DFT results

Task: estimate the SCAN result for CdBeSSe in P3m1.
Answer: calculated bandgap energy 1.41 eV

Task: estimate the PET-MAD-S 1.6 (machine-learned potential) result for a 2D slab of molybdenum(IV) telluride (+2% in-plane uniaxial strain perpendicular to the shortest lattice vector, other dimensions fixed).
Answer: energy difference ΔE with respect to the unstrained lattice 3.574 meV per atom and 2D uniaxial stress σ (positive in tension) 1.628 N/m

Q: What does DFT (PBEsol) give for ordered InP0.5As0.5 in P3m1 ([0001] axis strained by -1.5%, remaining dimensions unchanged)?
A: The energy difference ΔE with respect to the unstrained lattice is 2.279 meV per atom and the stress along the uniaxial loading direction (positive for tension) is -1.817 GPa.

Q: What does PBE+D3(BJ) give for In2Ga2Se3Te in Cm (+2% biaxial strain in the (100) plane)?
A: The volume is 28.9 Å^3/atom.

Task: estimate the rev-vdW-DF2 result for AlBN2 in Pmmn (at 2 GPa).
Answer: volume 9.1 Å^3/atom

Task: estimate the DFT (PBEsol) result for ordered InP0.75As0.25 in R3m (+2% biaxial strain parallel to (0001), zero out-of-plane strain) (remark: doubtful: the gap is so narrow that the bands may be crossed or inverted).
Answer: calculated bandgap energy 0.07 eV

Q: What does DFT (PBE) give for InGaAsSb in R3m (biaxially strained by +2.4% in the (0001) plane)?
A: The volume is 31.1 Å^3/atom.

Q: What does GFN1-xTB (tight binding) give for In7BAs8 in Pmm2?
A: The lowest zone-centre optic mode frequency (negative when imaginary) is -312.4 1/cm.

Q: What does optB86b-vdW give for lanthanum vanadium trioxide in Pm-3m?
A: The near-Fermi-level density of states (DOS, window half-width ≈ 0.2 eV) is 0.557 states/eV per atom, the spin polarization around the Fermi energy is 24.58 % and the maximum local spin moment is 0.493 Bohr magnetons.
Measurements on LaVO3 (distorted perovskite) find an ordered moment of 1.3 μB (for V, 4.2 K, neutron diffraction).

Q: What does DFT-LDA give for rocksalt scandium mononitride in Fm-3m?
A: The volume is 10.9 Å^3/atom.
Experiment gives it a volume of 11.46 Å³/atom (diffraction).

Task: estimate the DFT (PBE) result for Ba2ZrTiO6 in P4/mmm.
Answer: formation energy -3.15 eV atom⁻¹

Task: estimate the DFT (PBE) result for Sc5AlN6 in C2/m (+1.6% biaxial strain parallel to (001), zero out-of-plane strain).
Answer: energy difference ΔE with respect to the unstrained lattice 7.920 meV per atom and average in-plane normal stress (+ tensile, − compressive) 7.243 GPa

Task: estimate the SevenNet-0 (machine-learned potential) result for austenite (elemental iron) (remark: not the ground state).
Answer: volume 10.7 Å^3/atom
In the lab, Fe (Fm-3m) shows a volume of 11.89 Å³/atom (diffraction).

Q: What does DFT (PBE) give for ordered Zr0.5Ti0.5O2 in Cmmm (under uniaxial strain of -1.5% in the [001] direction) (remark: without LO-TO splitting)?
A: The ω_max(Γ) is 764 1/cm.
When unstrained Zr0.5Ti0.5O2 (alloy, Pbcn) is measured, the highest zone-centre phonon is 799 cm⁻¹ (Raman spectroscopy).

Q: What does DFT (PBE) give for FeNiC2O6 in R-3 (remark: not the ground state)?
A: The near-Fermi-level density of states (DOS, window half-width ≈ 0.2 eV) is 0.734 states/eV per atom, the spin polarization around the Fermi energy is -43.04 % and the maximum local spin moment is 3.590 Bohr magnetons.

Task: estimate the HSE06@PBE result for orthorhombic Ba2SiO4 in Pnma.
Answer: calculated direct gap E_g,dir 6.654 eV